CsMoP2Se7 in C2
functional: r2SCANh
E_g (r2SCANh): 1.79 eV
offset of the lowest direct bandgap above the fundamental bandgap with the r2SCANh hybrid functional: 0.10 eV

LiFePO4 in Cmcm
functional: r2SCANh
E_g (r2SCANh): 2.97 eV
offset of the lowest direct bandgap above the fundamental bandgap with the r2SCANh hybrid functional: 0.07 eV

CrMoO4 in I4_1md
functional: r2SCANh
E_g (r2SCANh): 1.26 eV
offset of the lowest direct bandgap above the fundamental bandgap with the r2SCANh hybrid functional: 0.28 eV

Cs2CrSe2 in Ibam
functional: r2SCANh
E_g (r2SCANh): 1.76 eV
offset of the lowest direct bandgap above the fundamental bandgap with the r2SCANh hybrid functional: 0.07 eV

LiNiMnO4 in Imma
functional: r2SCANh
E_g (r2SCANh): 1.34 eV
offset of the lowest direct bandgap above the fundamental bandgap with the r2SCANh hybrid functional: 0.38 eV

CrSiO3 in Pnma
functional: r2SCANh
E_g (r2SCANh): 3.80 eV
offset of the lowest direct bandgap above the fundamental bandgap with the r2SCANh hybrid functional: 0.04 eV

Na2FeO3 in C2/m
functional: r2SCANh
E_g (r2SCANh): 1.90 eV
offset of the lowest direct bandgap above the fundamental bandgap with the r2SCANh hybrid functional: 0.14 eV

hausmannite (manganomanganic oxide)
functional: r2SCANh
E_g (r2SCANh): 2.18 eV
offset of the lowest direct bandgap above the fundamental bandgap with the r2SCANh hybrid functional: 0.02 eV

MnScTiO4 in C2/c
functional: r2SCANh
E_g (r2SCANh): 1.32 eV
offset of the lowest direct bandgap above the fundamental bandgap with the r2SCANh hybrid functional: 0.21 eV

half-Heusler TaRuSb
functional: r2SCANh
E_g (r2SCANh): 1.36 eV

Li3Cr2O5 in P1
functional: r2SCANh
E_g (r2SCANh): 1.29 eV
offset of the lowest direct bandgap above the fundamental bandgap with the r2SCANh hybrid functional: 0.05 eV

CuNiO(SO4) in C2/c
functional: r2SCANh
E_g (r2SCANh): 2.61 eV

NaCuF3 in Ibam
functional: r2SCANh
E_g (r2SCANh): 3.19 eV
offset of the lowest direct bandgap above the fundamental bandgap with the r2SCANh hybrid functional: 0.06 eV

LiMnTiBr6 in P312
functional: r2SCANh
E_g (r2SCANh): 1.86 eV
offset of the lowest direct bandgap above the fundamental bandgap with the r2SCANh hybrid functional: 0.00 eV

La2MnVO6 in C2/m
functional: r2SCANh
E_g (r2SCANh): 1.32 eV
offset of the lowest direct bandgap above the fundamental bandgap with the r2SCANh hybrid functional: 0.05 eV

AgCoF3 in Pm-3m
functional: r2SCANh
E_g (r2SCANh): 1.34 eV

Cr2SeS2 in P-1
functional: r2SCANh
E_g (r2SCANh): 1.02 eV
offset of the lowest direct bandgap above the fundamental bandgap with the r2SCANh hybrid functional: 0.00 eV

cobalt(II) chromite spinel
functional: r2SCANh
E_g (r2SCANh): 3.16 eV
offset of the lowest direct bandgap above the fundamental bandgap with the r2SCANh hybrid functional: 0.02 eV
measured: band gap = 2.5 eV (single crystal, 10 K, optical conductivity onset from reflectivity)

Ag3CuF6 in I4/m
functional: r2SCANh
E_g (r2SCANh): 0.80 eV
offset of the lowest direct bandgap above the fundamental bandgap with the r2SCANh hybrid functional: 0.10 eV

MnFeSiN3 in Cc
functional: r2SCANh
E_g (r2SCANh): 1.88 eV
offset of the lowest direct bandgap above the fundamental bandgap with the r2SCANh hybrid functional: 0.01 eV

MnTiI4 in P2/m
functional: r2SCANh
E_g (r2SCANh): 1.95 eV
offset of the lowest direct bandgap above the fundamental bandgap with the r2SCANh hybrid functional: 0.20 eV

KNiO2 in C2/m
functional: r2SCANh
E_g (r2SCANh): 1.83 eV
offset of the lowest direct bandgap above the fundamental bandgap with the r2SCANh hybrid functional: 0.17 eV

BaVHO2 in Cmcm
functional: r2SCANh
E_g (r2SCANh): 1.78 eV
offset of the lowest direct bandgap above the fundamental bandgap with the r2SCANh hybrid functional: 0.28 eV

CrThS3 in Pnma
functional: r2SCANh
E_g (r2SCANh): 1.52 eV
offset of the lowest direct bandgap above the fundamental bandgap with the r2SCANh hybrid functional: 0.15 eV